DFT results

compound, space group, system, observed, functional, remark, result
rock-salt LiBr, Fm-3m, -, "LiBr (Fm-3m): highest zone-centre phonon = 170 cm⁻¹ (film, far-infrared transmission)", PBE+D3, without LO-TO splitting, top zone-centre optical mode 152 cm^-1
Al₆NiCoRu₄, "Cmmm, no. 65", +2% equibiaxial strain in (001), -, DFT-PBEsol, -, magnetic moment 0.0 μ_B/atom
CsCoSn3O8, Cm, -, -, PBE+U, -, unit-cell edge length a 14.93 Å; cell length b 3.253 Å; c-axis length 10.59 Å; conventional unit-cell parameter β 134.7 deg
PdYCd, "P6̄2m, no. 189", -, -, DFT-PBEsol, -, incompressibility 93 GPa
Y4CrGa12, Im-3m, -, -, DFT-PBE, -, magnetic moment 0.1 μ_B/atom
Sc3Al2GaN6, Pmm2, on the lattice of Sc3Al2InN6, -, vdW-DF2, -, harmonic mean of the directional hole effective masses 0.455 m₀
GeZr₂O₆, "C2, no. 5", +1% [001] uniaxial strain, -, HSE06@PBE, -, "calculated direct gap Eg,dir 6.248 eV"
BiZrBaNaO₆, "F4̄3m, no. 216", +1% equibiaxial strain in (001), -, HSE06@PBE, -, "calculated direct gap Eg,dir 2.996 eV"